Simulation summary

crystal & symmetry & case & functional & result & expt. \\
\hline
PbSb2O6-type strontium metaantimonate & - & - & hybrid DFT (HSE06) & volume 14.5 Å³ per atom & volume 14.35 Å³/atom (294 K, diffraction) \\
ZrCu2Zn & Fm-3m, No. 225 & - & DFT (r2SCAN) & net moment 0.00 μB per atom & - \\
strontium scandate & Pnma, No. 62 & - & Boltzmann equation in r2SCAN & share of the lattice thermal conductivity that is tunnelling between modes at 300 K by the Boltzmann equation in r2SCAN 7.43 %; ratio of the best direction's lattice thermal conductivity to the worst's at 300 K by the Boltzmann equation in r2SCAN 2.26; lattice thermal conductivity in its worst direction at 300 K by the Boltzmann equation in r2SCAN 4.91 W/(m K); mean width of the phonons, as a share of their frequency, at 300 K by the Boltzmann equation in r2SCAN 1.76 %; mean lattice thermal conductivity at 300 K by the Boltzmann equation in r2SCAN 7.15 W/(m K); mean lattice thermal conductivity in r2SCAN at 300 K in grains of 20 nm 3.49 W/(m K) & - \\
lead metastannate & R-3, No. 148 & temperature: 900, carriers: electrons, doping: 19 & phonons at Γ and the response to a field (r2SCAN+rVV10) & static permittivity, as AMSET was given it 10.6; polar phonon's effective energy 54 meV & - \\
BaIn2P2 & P2_1/m, No. 11 & (001) face & DFT (r2SCAN) & ionization potential 3.54 eV & - \\
Hf2Sn & P6_3/mmc, No. 194 & - & DFT (r2SCAN) & root-mean-square Fermi velocity 4.37 10⁵ m/s; plasma frequency along a 2.05 eV; plasma frequency along b 2.05 eV; plasma frequency along c 3.32 eV & - \\
ordered TeBr0.5Cl0.5 & C2/m, No. 12 & (201) face & r2SCAN+rVV10 & surface energy 0.17 J/m² & - \\
SrCoGe3 & I4mm & - & phonons alone in r2SCAN, at 300 K & mean free path of electrons at 300 K in r2SCAN, with any correction for spin-orbit coupling 7.7 nm; phonon-limited resistivity at 300 K 27.17 μΩ cm & - \\
ordered Mg0.2Hg0.8S & I-4, No. 82 & (100) face & r2SCAN+rVV10 & surface energy 0.37 J/m² & - \\
Zn4Te3S & P-43m & (331) surface & DFT (r2SCAN) & surface energy 0.43 J/m² & - \\
La2Mg6Sn3 & P-62m, No. 189 & - & DFT (r2SCAN) & net moment 0.00 μB per atom & - \\
Ca2Co2GeN & Immm, No. 71 & - & DFT (r2SCAN) & net moment 0.00 μB per atom & - \\